formula & space group & case & theory & remark & result & expt. \\
\hline
B2 CoAl & Pm-3m & -1.6% biaxial strain in the (001) plane & PBEsol & - & resistivity–mean free path product in the basal plane 18.85 10⁻¹⁶ Ω m²; E$_{strain}$ 5.762 meV atom⁻¹; average in-plane stress (tensile positive) -4.975 GPa & - \\
GaInN2 & P-4m2 & - & PET-OMAD-S (machine-learned potential) & - & G$_{H}$ 70.21 GPa; aggregate Young's modulus Y (VRH) 182.6 GPa; C11 268.1 GPa; C12 61.03 GPa; C13 123.8 GPa; C33 216.7 GPa & - \\
rhombohedral WTiHfC$_{2}$ & R3m & - & PBEsol & - & E$_{form}$ -0.66 eV atom⁻¹ & - \\
tetragonal CSi$_{3}$ & P$\bar{4}$m2 & - & PBE & - & volume 14.9 Å³/atom & - \\
trigonal ordered In$_{0.5}$Ga$_{0.5}$P & P3m1 & - & PBEsol & - & C33 159.6 GPa; C44 32.44 GPa; Poisson's ratio (Voigt–Reuss–Hill average) 0.273; Vickers hardness (empirical model) 5.932 GPa; polycrystalline longitudinal sound velocity 5.278 km s⁻¹; polycrystalline transverse sound velocity 2.949 km s⁻¹ & - \\
monoclinic Al$_{2}$LaCu$_{3}$O$_{6}$ & C2/m & - & PBEsol & doubtful & m$_{e}$* 0.64 mₑ & - \\
trigonal MoNb$_{2}$CN$_{2}$ & P3m1 & - & PBE & - & volume 10.7 Å³/atom & - \\
tetragonal ordered Cd$_{0.5}$Hg$_{0.5}$S & P$\bar{4}$m2 & - & PBEsol & - & G$_{H}$ 16.56 GPa; aggregate Young's modulus Y (VRH) 45.56 GPa; ω$_{max}$(Γ) of the simulation cell 282.5 cm-1; formation energy referenced to the F$\bar{4}$3m phases of HgS and CdS 3.352 meV atom⁻¹; Poisson's ratio (Voigt–Reuss–Hill average) 0.376; polycrystalline longitudinal sound velocity 3.655 km s⁻¹ & - \\
tetragonal NbP & I4$_{1}$md & - & PET-OMAD-S (machine-learned potential) & - & G$_{H}$ 93.46 GPa; aggregate Young's modulus Y (VRH) 238.4 GPa; C11 290.9 GPa; C12 153.1 GPa; C13 121.0 GPa; C33 237.1 GPa & C11 = 350 GPa (tetragonal non-centrosymmetric, single crystal, 77 K, ultrasound pulse-echo), C33 = 280 GPa (tetragonal, 1.8 K, ultrasound pulse-echo with density) \\
tetragonal TaW$_{7}$ & P$\bar{4}$m2 & - & LDA & - & theoretical bandgap 0.00 eV & - \\
CdZnS2 & P-4m2 & - & PBEsol & - & frequency of the lowest Γ-point optical mode (negative values denote imaginary frequencies) 61.84 cm-1; directionally averaged lattice thermal conductivity κ$_{L}$ at 300 K 14.38 W m⁻¹ K⁻¹; lattice thermal conductivity κ$_{⊥}$ (normal to c) at 300 K 14.71 W m⁻¹ K⁻¹; lattice thermal conductivity parallel to c (300 K) 13.71 W m⁻¹ K⁻¹; lattice thermal conductivity (κ$_{xx}$ + κ$_{yy}$ + κ$_{zz}$)/3 at 300 K with one isotope per element 15.37 W m⁻¹ K⁻¹ & - \\
tetragonal GeO$_{2}$ & I4$_{1}$/amd & - & PET-OMAD-S (machine-learned potential) & - & G$_{H}$ 88.41 GPa; aggregate Young's modulus Y (VRH) 227.2 GPa; ΔE relative to the rutile structure 75.65 meV atom⁻¹; Poisson's ratio (Voigt–Reuss–Hill average) 0.285; polycrystalline longitudinal sound velocity 7.297 km s⁻¹; polycrystalline transverse sound velocity 4.001 km s⁻¹ & GeO2 (amorphous): shear modulus = 18 GPa, Young's modulus = 43 GPa, Poisson's ratio = 0.21, longitudinal speed of sound = 3.61 km/s (290 K), transverse speed of sound = 2.21 km/s (290 K) \\